TaLaO₂S₂ (R3̄m, rhombohedral) / SevenNet-0 (machine-learned potential) / elastic stiffness c11: 291.8 GPa / elastic stiffness c12: 211.9 GPa / elastic stiffness c13: 20.33 GPa / elastic stiffness c33: 128.6 GPa / elastic stiffness c44: -1.29 GPa
Mn₂SeSO₈ (Amm2, orthorhombic), spin-restricted / r²SCAN / volume: 10.8 Å³ per atom
ZrSSe, atomically thin sheet, +1% equibiaxial in-plane strain / GFN1-xTB (tight binding) / energy difference ΔE with respect to the unstrained lattice: 1.692 meV/atom / average in-plane stress (tensile positive): 0.626 N/m
ZnO (P4/mmm), -2.4% biaxial strain in the (001) plane / rVV10 / lattice parameter a: 2.792 angstrom / c-axis length: 3.504 angstrom / density ρ: 4.949 g cm⁻³ / ⟨dNN⟩: 1.974 angstrom / min. Zn–1NN distance: 1.974 angstrom / largest Zn–ligand distance in the first coordination shell: 1.974 angstrom; vs measured: unstrained ZnO (hexagonal, P63mc): density = 5.7 g/cm³ (293 K)
Mn2Sb (P4/nmm), spins alternating (100) planes / GGA-PBEsol (remark: doubtful: a label or description may not fit the structure that was computed) / largest local magnetic moment (spin contribution): 2.111 Bohr magnetons / energy referenced to the solution from a ferromagnetic initial guess: -86.16 meV per Mn atom; vs measured: Mn2Sb (Cu2Sb type, P4/nmm): ordered moment = 2.13 μB (for Mn, Mn I site)
TaTi₃Si₄ (Pmmm, orthorhombic), -1.2% uniaxial deformation along [001] / GGA-PBEsol / D(E) averaged from about 0.2 eV below to about 0.2 eV above EF: 0.588 states/eV per atom / energy difference ΔE with respect to the unstrained lattice: 0.945 meV/atom / longitudinal stress in uniaxial tension (+) or compression (−): -1.702 GPa
SnGeS₂Se₂, atomically thin sheet / HSE (remark: doubtful) / ionization potential (IP): 6.30 eV
CsCl-type CsBr (Pm-3m), at 3 GPa / PBE+D3(BJ) / volume: 34.5 Å³ per atom
HfZrTi2Si8 (Cm), at 2 GPa / PET-MAD-S 1.6 (machine-learned potential) / volume: 15.0 Å³ per atom
Mo₅W₃N₈ (P6̄m2, hexagonal), at 10 gigapascals / GGA-PBEsol / D(E) averaged from about 0.4 eV below to about 0.4 eV above EF: 0.370 states/eV per atom
Ni₂PdCo (C2/m, monoclinic) / GGA-PBEsol / volume: 11.6 Å³ per atom
FeTiBi₂O₆ (Amm2, orthorhombic), -1.5% biaxial strain parallel to (001) / GGA-PBE / largest local magnetic moment (spin contribution): 3.388 Bohr magnetons / energy difference ΔE with respect to the unstrained lattice: 4.364 meV/atom / mean in-plane stress (negative in compression): -2.827 GPa
W₃Ni (Fm3̄m, cubic) / SevenNet-0 (machine-learned potential) / bulk elastic modulus: 289 GPa
h-BN, at 3 gigapascals / r2SCAN+rVV10 / volume: 8.3 Å³ per atom; vs measured: BN (P63/mmc) at ambient pressure: volume = 9.04 Å³/atom (diffraction)
cubic Laves phase Pt₂Ca / PET-OMat-S (machine-learned potential) / longitudinal sound speed in the polycrystalline material: 3.964 km/s / aggregate shear-wave velocity VS: 2.053 km/s / Debye temperature from elastic constants: 256.1 K
W6CdPbSe6 (P-6) / PET-OMat-S (machine-learned potential) / frequency of the lowest Γ-point optical mode (negative values denote imaginary frequencies): 32.14 1/cm